[PBEsol] Ti2Co3Zn (R-3m): calculated density = 7.606 g/cc, nearest-neighbor distance averaged over all atoms = 2.460 Å, lattice parameter a = 4.761 Å, ⟨dNN⟩ (Zn site, 6-fold coordination) = 2.328 Å
[HSE06] Fe4C3O (R-3m) (remark: doubtful: the cell isn't fully relaxed): net magnetization = 1.69 μ_B/atom
[r2SCAN] LaPS (Pnma): V/N = 23.3 Å³/atom
[PBEsol] TlInF6 (R-3), on the lattice of BiInF6: GH = 17.05 GPa, isotropic Young's modulus in the Voigt–Reuss–Hill (VRH) scheme = 34.55 GPa, elastic stiffness coefficient c11 = 30.00 GPa, elastic stiffness coefficient c12 = -11.46 GPa, elastic stiffness coefficient c13 = 11.55 GPa
[PET-OMat-S (machine-learned potential)] Sc4Ag2CuAl (R-3m) (remark: without LO-TO splitting): ω_max(Γ) = 273 cm^-1
[r2SCAN] Ca2LaNbO6 (C2/m): average electron effective mass = 0.93 m₀
[PET-OMat-S+D3(BJ) (machine-learned potential)] C17H22B10 (P-1), at 4 GPa: V/N = 7.6 Å³/atom [measured: C17H22B10 (P-1) at ambient pressure: volume = 9.63 Å³/atom (293 K, diffraction)]
[MS1] LaSiO (R-3m): strong optical absorption onset E_onset at 10 μm⁻¹ = 1.970 eV, reflectance at 589 nm = 34.58 %, index of refraction at 589 nm = 3.684, optical constant k at λ = 589 nm = 0.766, index of refraction at 193 nm = 1.926, optical constant k at λ = 193 nm = 1.744
[PBEsol] Cs2SeO3 (P321): E_form = -1.54 eV/atom
[optB88-vdW] Cu2CdSnS2Se2 (C2) (remark: doubtful: it includes the strain energy of another functional's geometry): relative energy E_rel (reference: Fmm2 ordering) = 2.494 meV per atom
[vdW-DF-cx] Cd2GeS4 (I-42m) (remark: doubtful: it includes the strain energy of another functional's geometry): E_form = -0.56 eV/atom
[LC-ωPBE] Al2NP (R3m), at 4 GPa: V/N = 14.2 Å³/atom